First-principles data

Within rev-vdW-DF2, PbBiSbSe4 in R3m, rhombohedral is found to have a volume of 28.5 Å³/atom. the tin hafnium sulfide SnHfS3 in Pnma, orthorhombic (-2% uniaxial strain along [010]) was studied in DFT (PBEsol), where its lattice constant a equals 9.206 Å, its lattice constant b equals 3.594 Å, its lattice constant c equals 13.72 Å, its density equals 5.758 g/cm³, its mean distance to the nearest neighbour equals 2.535 Å and its shortest distance from Hf to its first shell of neighbours equals 2.510 Å. In experiments on SnHfS3 (Pnma), a = 9.139, b = 3.694, c = 13.875 Å (diffraction, on the paper's own axes). In experiments on unstrained SnHfS3 (orthorhombic, Pnma), the density is 5.578 g/cm³ (calculated from X-ray cell). the potassium niobium hydride KNbH3 in Pm-3m, cubic (-2% biaxial strain in the (111) plane) was studied in PET-OMAD-S (machine-learned potential), where its lowest optical phonon at the zone centre (negative if imaginary) equals 71.97 cm⁻¹. Within DFT (PBEsol), the gallium aluminum oxide GaAlO3 in R3m, rhombohedral (+1.6% biaxial strain in the (11-20) plane, other dimensions held) is found to have a hole mass (harmonic mean over directions) of 0.759 m_e, an energy relative to the unstrained cell of 6.569 meV/atom and a mean in-plane stress, positive in tension of 7.085 GPa. ordered Hf0.75Ti0.25N in Pmm2, orthorhombic (-2.25% uniaxial strain along [001]) was studied in DFT (PBE), where its calculated band gap equals 0.00 eV. Within DFT (PBE), the calcium silver cobalt arsenide CaAgCoAs2 in I-4m2, tetragonal is found to have a volume of 19.1 Å³/atom. Within AM05, TaCrN2 in P-6 (remark: doubtful: it includes the strain energy of another functional's geometry) is found to have a formation energy of -0.73 eV/atom. Within DFT (PBE), ordered Ba0.5Ca0.5TiO3 in Amm2, orthorhombic (-0.5% biaxial strain in the (001) plane) is found to have a hole mass (harmonic mean over directions) of 1.309 m_e, an energy relative to the unstrained cell of 0.765 meV/atom and a mean in-plane stress, positive in tension of -1.654 GPa.